{"formula": "BaSr3SbBr5", "sg": "Imm2, #44", "case": "biaxial ε_∥ = -0.8%, (010) plane", "xc": "PET-OMat-S (machine-learned potential)", "volume [Å³ per atom]": 38.3}
{"formula": "SiSe2", "sg": "I-42d", "case": "at 6 GPa", "xc": "WC", "volume [Å³ per atom]": 21.3, "measured": "SiSe2 (Ibam) at ambient pressure: volume 28.28 Å³/atom (diffraction)"}
{"formula": "GaIn4N5 (gallium indium nitride)", "sg": "Imm2, #44", "xc": "r2SCAN+D3(BJ)-ATM", "volume [Å³ per atom]": 14.6}
{"formula": "zinc-blende BeS", "sg": "F-43m", "case": "-2% biaxial strain in the (111) plane", "xc": "r2SCAN", "volume [Å³ per atom]": 14.0}
{"formula": "Al3PAsSb", "sg": "Cm, #8", "case": "at 0.5 gigapascals", "xc": "PET-OMAD-S (machine-learned potential)", "volume [Å³ per atom]": 23.7}
{"formula": "Na4TlI5 (sodium thallium iodide)", "sg": "Immm, #71", "xc": "PET-MAD-S 1.6 (machine-learned potential)", "volume [Å³ per atom]": 35.4}
{"formula": "CoSb2-type IrN2", "case": "under uniaxial strain of +1.5% in the [100] direction", "xc": "LDA", "volume [Å³ per atom]": 9.0}
{"formula": "RbLiBr2", "sg": "Immm", "xc": "PBEsol", "volume [Å³ per atom]": 30.6, "measured": "RbLiBr2 (Cmcm): volume 31.56 Å³/atom (diffraction)"}
{"formula": "PtAu3Al8 intermetallic", "sg": "Pm-3m, #221", "xc": "EAM (force field)", "volume [Å³ per atom]": 19.4}
{"formula": "CaYZn2Ge2", "sg": "P-3m1", "xc": "HSEsol", "volume [Å³ per atom]": 20.5}
{"formula": "SnGeSi6", "sg": "Pm, #6", "xc": "CHGNet 0.3.0 (machine-learned potential)", "volume [Å³ per atom]": 22.6}
{"formula": "MgSc2Hf intermetallic", "sg": "P4/mmm, #123", "xc": "HSE06", "volume [Å³ per atom]": 23.6}
{"formula": "TiAl3-type Pd3In", "sg": "I4/mmm, #139", "case": "under uniaxial strain of +2.25% in the [110] direction", "xc": "HSE06", "volume [Å³ per atom]": 16.1}
{"formula": "KAg2SbSe4", "sg": "I-42m, #121", "case": "biaxial ε_∥ = -0.5%, (100) plane", "xc": "HISS", "volume [Å³ per atom]": 29.2}
{"formula": "MgYPd2 intermetallic", "sg": "P4/mmm, #123", "xc": "PBEsol", "volume [Å³ per atom]": 18.3}
{"formula": "BaSrZnN2 (barium strontium zinc nitride)", "sg": "I4mm, #107", "xc": "PBEsol", "volume [Å³ per atom]": 20.3}
{"formula": "NaHS", "sg": "I4/m, #87", "xc": "r2SCAN-L", "volume [Å³ per atom]": 16.6}
{"formula": "CrPb3SeTe3", "sg": "R3m, #160", "xc": "PBEsol", "volume [Å³ per atom]": 29.0}
{"formula": "BaAgBi intermetallic", "sg": "P63/mmc, #194", "xc": "PET-OMat-S (machine-learned potential)", "volume [Å³ per atom]": 34.4, "measured": "volume 32.17 Å³/atom (293 K, diffraction)"}
{"formula": "Pd2Cl5F3", "sg": "Cm, #8", "xc": "HSE06", "volume [Å³ per atom]": 19.9}
{"formula": "Pt5Au intermetallic", "sg": "P4/mmm, #123", "case": "biaxial ε_∥ = +1.2%, (001) plane", "xc": "SevenNet-0 (machine-learned potential)", "volume [Å³ per atom]": 16.1}
{"formula": "GaAl3N4 (gallium aluminum nitride)", "sg": "C2/m, #12", "case": "biaxial ε_∥ = -2%, (001) plane", "xc": "PET-OMat-S (machine-learned potential)", "volume [Å³ per atom]": 8.5}
{"formula": "Ta2RuAl", "sg": "Immm", "xc": "MACE-MPA-0 (machine-learned potential)", "volume [Å³ per atom]": 16.2}
{"formula": "BaSe (barium selenide)", "sg": "P63/mmc, #194", "xc": "r2SCAN", "volume [Å³ per atom]": 36.3, "measured": "BaSe (Fm-3m): volume 35.94 Å³/atom (diffraction)"}
{"formula": "Cu3Ag3Al2 intermetallic", "sg": "P-62m, #189", "xc": "r2SCAN", "volume [Å³ per atom]": 14.5}
{"formula": "BaPdAgSnGe", "sg": "Imm2, #44", "xc": "HSE06", "volume [Å³ per atom]": 24.0}
{"formula": "1T-HfS2", "case": "under uniaxial strain of +1.2% in the [1-100] direction", "xc": "r2SCAN+rVV10", "volume [Å³ per atom]": 22.4}
{"formula": "BaSrMg2 intermetallic", "sg": "P4/mmm, #123", "xc": "PBEsol", "volume [Å³ per atom]": 37.1}
{"formula": "LaIr3Pt2 intermetallic", "sg": "P6/mmm, #191", "xc": "PBEsol", "volume [Å³ per atom]": 17.7}
{"formula": "AsTeCl", "sg": "P63mc, #186", "xc": "r2SCAN+D3(BJ)", "volume [Å³ per atom]": 26.7}
{"formula": "Ta4NiCo intermetallic", "sg": "I422, #97", "case": "under uniaxial strain of +0.5% in the [001] direction", "xc": "BEEF-vdW", "volume [Å³ per atom]": 15.7}
{"formula": "Hg8SeTe7", "sg": "P-42m, #111", "xc": "Stillinger-Weber (force field)", "volume [Å³ per atom]": 33.0}